First-principles data

[PET-OMAD-S+D3(BJ) (machine-learned potential)] nitrogen (N) (space group #15), ε_[001] = +1%, uniaxial (remark: doubtful: it relaxed to a cell whose proportions differ from the given one's by over 8%): average volume per atom = 23.6 Å³ per atom
[r2SCAN+rVV10] tetragonal lead(II) oxide, ε_[001] = +3%, uniaxial (remark: doubtful: the pseudopotential, basis or grid may have caused an error): lattice parameter c = 5.139 Å [experiment: unstrained PbO (red, tetragonal, P4/nmm): c = 5.01 Å (X-ray diffraction)]
[PBEsol] Pb₃SnO (space group #221): bulk modulus B_0 = 62 GPa
[PBEsol] MgCaGe₂P₄ (space group #82) (remark: without LO-TO splitting): highest optical phonon frequency at Γ = 398 cm-1
[r2SCAN] YAgSe₂ (space group #19): lattice parameter a = 4.244 Å, b = 6.820 Å, lattice parameter c = 13.78 Å, crystal density = 5.906 g/cc, nearest-neighbor distance averaged over all atoms = 2.751 Å [experiment: density 5.79 g/cm³ (orthorhombic, AgErSe2 type, X-ray density)]
[r2SCANh] Cd₄SSe₂Te (space group #160): computed smallest valence-to-conduction band gap at the same k-point = 0.915 eV
[AM05] Cd4S3Se (space group I4/mmm): mean density of states in a window of roughly ±0.2 eV centred on E_F = 0.197 states/eV per atom
[PET-OMat-S (machine-learned potential)] magnesium germanium nitride (MgGeN₂) (space group #122), -3.6% isotropic strain within the (110) plane: elastic strain energy = 26.38 meV per atom, mean in-plane stress (negative in compression) = -9.568 GPa
[r2SCAN+SOC] RhPtCu₄ (space group #123): mean density of states in a window of roughly ±0.2 eV centred on E_F = 0.737 states/eV per atom
[r2SCAN] Al₂ZrO₅ (space group #63), -1% isotropic strain within the (001) plane (remark: without LO-TO splitting): highest optical phonon frequency at Γ = 865 cm-1
[SOGGA] AuScTe₂ (space group #122) (remark: doubtful): average high-frequency dielectric constant = 12.28, directionally averaged long-wavelength refractive index = 3.504
[PET-OMAD-S (machine-learned potential)] molybdenum diphosphide (MoP₂) (space group #12): bulk modulus B_0 = 179 GPa [experiment: MoP2 (Cmc21): bulk modulus 238 GPa (equation-of-state fit to compression data)]
[HSE06+D3(BJ)] N₂S₃O₂ (space group #15), under an applied pressure of 2 GPa: computed band gap E_g = 2.14 eV
[PBEsol] Ti₂MoVN₄ (space group #156): bulk modulus B_0 = 318 GPa
[PBEsol] ScHf4Ti (space group Amm2), -2.4% biaxial strain in the (100) plane: average volume per atom = 20.3 Å³ per atom
[r2SCAN] RuRh₃Al₄ (space group #123): mean density of states in a window of roughly ±0.2 eV centred on E_F = 0.208 states/eV per atom
[optPBE-vdW] AlNiCu₂ (space group #25): formation energy per atom = -0.24 eV/atom
[HISS] Ag₅Al (space group #123): computed band gap E_g = 0.00 eV
[PBEsol] TaMo₂ (space group #123): bulk modulus B_0 = 259 GPa
[LDA] MgScCu2 (space group Fm-3m): average volume per atom = 15.0 Å³ per atom
[PBEsol] Co₂Pt₂IrAl (space group #99), with the lattice vectors of Co₂Pt₂NiAl: frequency of the lowest Γ-point optical mode (negative values denote imaginary frequencies) = 85.31 cm-1
[HSEsol+SOC] YNbO4 (space group P2/c): electron band mass = 1.69 m_e
[PBEsol] delafossite ScCuO2 (space group R-3m), -1.2% uniaxial strain along [0001] (remark: without LO-TO splitting): highest optical phonon frequency at Γ = 708 cm-1
[r2SCAN] KInH2F4 (space group I422): average volume per atom = 14.3 Å³ per atom
[HSE06] LaPdNi₄ (space group #65): mean density of states in a window of roughly ±0.2 eV centred on E_F = 0.277 states/eV per atom, spin polarization around the Fermi energy = -20.42 %, maximum atom-resolved spin moment = 0.818 μB
[r2SCAN+D3(BJ)] N₄S₅ (space group #4): frequency of the lowest Γ-point optical mode (negative values denote imaginary frequencies) = 44.31 cm-1
[PBEsol] W₆PtAg (space group #200): mean density of states in a window of roughly ±0.2 eV centred on E_F = 0.911 states/eV per atom
[r2SCAN] Ta₂WMo (space group #216): average volume per atom = 16.8 Å³ per atom
[r2SCAN] Y₄AgZn (space group #123): average volume per atom = 27.0 Å³ per atom
[HSE06] CaAg₂Se₂ (space group #164): computed smallest valence-to-conduction band gap at the same k-point = 1.529 eV
[PBEsol] Cs4AgI3 (space group Cmmm), at 8 GPa: frequency of the lowest Γ-point optical mode (negative values denote imaginary frequencies) = -48.02 cm-1
[r2SCAN-L] Ti₆SnSb₂ (space group #189) (remark: doubtful: the average over energy may be far from the value at the Fermi level itself, and can even change the other way): mean density of states in a window of roughly ±0.2 eV centred on E_F = 0.680 states/eV per atom